MgPb in P4/mmm, biaxial ε∥ = +1.2%, (001) plane
functional: SevenNet-0 (machine-learned potential)
remark: doubtful: it relaxed to a cell whose proportions differ from the given one's by over 8%
energy relative to the unstrained cell: 0.457 meV/atom
mean in-plane stress, positive in tension: 0.208 GPa

Mg2STe3Zn2 in Pm
functional: PBE+D3(BJ)
mean electron effective mass: 0.13 electron masses

Hf10NiBi5 in I422
functional: DFT-PBE
formation energy: -0.14 eV per atom

TiO2 in P6422, -3% biaxial strain in the (0001) plane
functional: GFN1-xTB (tight binding)
hole mass (harmonic mean over directions): 2.666 m_e
energy relative to the unstrained cell: 5.734 meV/atom
mean in-plane stress, positive in tension: -1.802 GPa
measured: unstrained TiO2 (anatase, I41/amd): hole mass = 0.8 m_e (298 K)

KNb2O6Sr in P4/mmm
functional: DFT (r2SCAN)
formation energy: -3.03 eV per atom

ZnGeBr6, sheet, on the lattice of CdGeBr6
functional: HSE06@PBE
ionization potential: 7.93 eV

Mg5PbS3Se3 in Cm, at p = 8 GPa
functional: DFT (r2SCAN)
volume: 21.7 Å³ per atom

indium monosulfide (InS) in C2/m
functional: PET-MAD-S 1.6+D3(BJ) (machine-learned potential)
volume: 22.9 Å³ per atom
measured: InS (Pnnm): volume = 23.29 Å³/atom (diffraction)

ordered NbAs0.25P0.75 in C2, biaxial ε∥ = -1%, (001) plane
functional: DFT (LDA)
lattice constant a: 4.671 Å
lattice constant b: 11.20 Å
lattice constant c: 4.738 Å
density: 7.230 g/cm³
mean distance to the nearest neighbour: 2.496 Å
shortest distance from Nb to its first shell of neighbours: 2.486 Å

C2SiZr in R3m
functional: DFT (r2SCAN)
formation energy: -0.10 eV per atom

Ba2O6ScTa in Pmm2, biaxial ε∥ = -3%, (010) plane
functional: LAK
remark: doubtful
hole mass (harmonic mean over directions): 1.644 m_e

AgK5Se3 in P-62m
functional: DFT-PBEsol
lattice constant a: 8.809 Å
lattice constant c: 4.779 Å
density: 2.794 g/cm³
mean distance to the nearest neighbour: 2.956 Å
shortest distance from Ag to its first shell of neighbours: 2.586 Å
longest distance from Ag to its first shell of neighbours: 2.586 Å

TiNbGe2 in Cmmm, at 5 GPa
functional: DFT (r2SCAN)
longest distance from Ti to its first shell of neighbours: 2.570 Å
change in volume: -3.357 %

ordered Ta0.25Nb0.75Se2 in P2/m, biaxial ε∥ = +1.5%, (100) plane
functional: DFT (r2SCAN)
volume: 22.8 Å³ per atom

ordered Si0.5Sn0.5 in R3m, biaxial ε∥ = -1.5%, (0001) plane
functional: DFT-PBE
remark: doubtful
energy relative to the unstrained cell: 4.621 meV/atom

Ba2O6SeZn in Fm-3m, lattice fixed to that of Ba2ZnTeO6
functional: hybrid DFT (HSE06)
computed band gap: 0.41 eV